First-principles data

L10 NiPt | r²SCAN | elastic stiffness c12 150.3 GPa | elastic stiffness c13 186.9 GPa | elastic stiffness c33 296.5 GPa | elastic stiffness c44 135.7 GPa | highest spin magnetic moment among all atomic sites 0.923 μ_B | νH 0.311 [lab value: Ni0.5Pt0.5 (alloy, Fm-3m): ordered moment = 0.28 μB (for Ni, magnetic diffuse neutron scattering)]
B2AsSb in Pmm2, no. 25 | r²SCAN | heat of formation 0.17 eV/atom
PtSSe, two-dimensional crystal | revPBE | calculated smallest direct gap 1.729 eV
In4S5Se in C2, no. 5, pressure: 1 GPa | PW91 (remark: doubtful: the gap is so narrow that the bands may be crossed or inverted) | calculated VBM–CBM gap 0.11 eV
Ba4PbHf5O15 in P4/mmm, on the lattice of Ba4PbTi5O15 | mBJ | calculated VBM–CBM gap 5.09 eV
AgYO2 in R-3m, no. 166 | MACE-MPA-0 (machine-learned potential) (remark: doubtful: the cell is unstable against strain in DFT) | elastic stiffness c11 201.3 GPa | elastic stiffness c12 96.96 GPa | elastic stiffness c13 76.43 GPa | elastic stiffness c33 127.6 GPa | elastic stiffness c44 -7.92 GPa
In3GaTeSe3 in Pm, no. 6, biaxially strained by -2.25% in the (001) plane | PET-MAD-S 1.6+D3(BJ) (machine-learned potential) | energy relative to the unstrained structure 8.009 meV/atom | mean in-plane stress σ∥ (positive = tensile) -2.021 GPa
GeSnSTe in P4/mmm | MACE-MPA-0 (machine-learned potential) | minimum optical phonon frequency ω_min at the Γ point (imaginary modes negative) -135.8 cm⁻¹